{"compound": "GaB4P5", "space_group": "R3m", "system": "-1% biaxial strain in the (0001) plane", "method": "r2SCAN meta-GGA", "volume [Å³ per atom]": 12.9}
{"compound": "MoCo2Al3", "space_group": "P4/mmm", "method": "r2SCAN meta-GGA", "volume [Å³ per atom]": 12.5}
{"compound": "LiMgAl4", "space_group": "F-43m", "method": "HSE12s", "volume [Å³ per atom]": 18.4}
{"compound": "ordered Mg0.25Hg0.25Zn0.5Te", "space_group": "Amm2", "system": "biaxial ε∥ = +1%, (010) plane", "method": "CHGNet 0.3.0+D3(BJ) (machine-learned potential)", "volume [Å³ per atom]": 31.0}
{"compound": "Ba2SrAu", "space_group": "Pmmn", "method": "PET-OMat-S (machine-learned potential)", "volume [Å³ per atom]": 48.8}
{"compound": "Na3Cu3Sb2Se2S6", "space_group": "P1", "method": "r2SCAN meta-GGA", "volume [Å³ per atom]": 23.9}
{"compound": "C6H4BrNO", "space_group": "P21", "method": "r2SCAN+D4", "volume [Å³ per atom]": 12.0, "observed": "volume = 11.84 Å³/atom (100 K, diffraction)"}
{"compound": "Mg3PN3", "space_group": "P63/mmc", "system": "under 4.5 GPa", "method": "r2SCAN meta-GGA", "volume [Å³ per atom]": 12.4}